Calculated properties

When BeSiS3 [C2221] (temperature: 300) is calculated with DFT (r2SCAN), the κL along c at room temperature (r2SCAN-BTE) is 27.30 W/m·K. When Pb12Bi2Se15 [I4/m] is calculated with r2SCAN+rVV10, without spin-orbit coupling, averaged at 300 K, over all directions, the mean hole effective mass mh* is 0.29 mₑ. We ran r2SCAN+rVV10 on Ge(TeO3)2 [P21/c] and found that its atomic volume is 15 Å^3/atom. Experiment gives it a volume of 14.81 Å³/atom (293 K, diffraction). We ran DFT (r2SCAN) on SrMg(TeO3)2 [Pnma] and found that its Debye sound velocity is 2.16 km s⁻¹, its maximum sound velocity over all directions is 5.45 km s⁻¹, its speed of the slowest acoustic mode in its slowest direction is 1.41 km s⁻¹, its acoustic impedance Z (polycrystal) is 16.2 MRayl and its minimum lattice thermal conductivity at room temperature (Cahill model) is 0.61 W/m·K.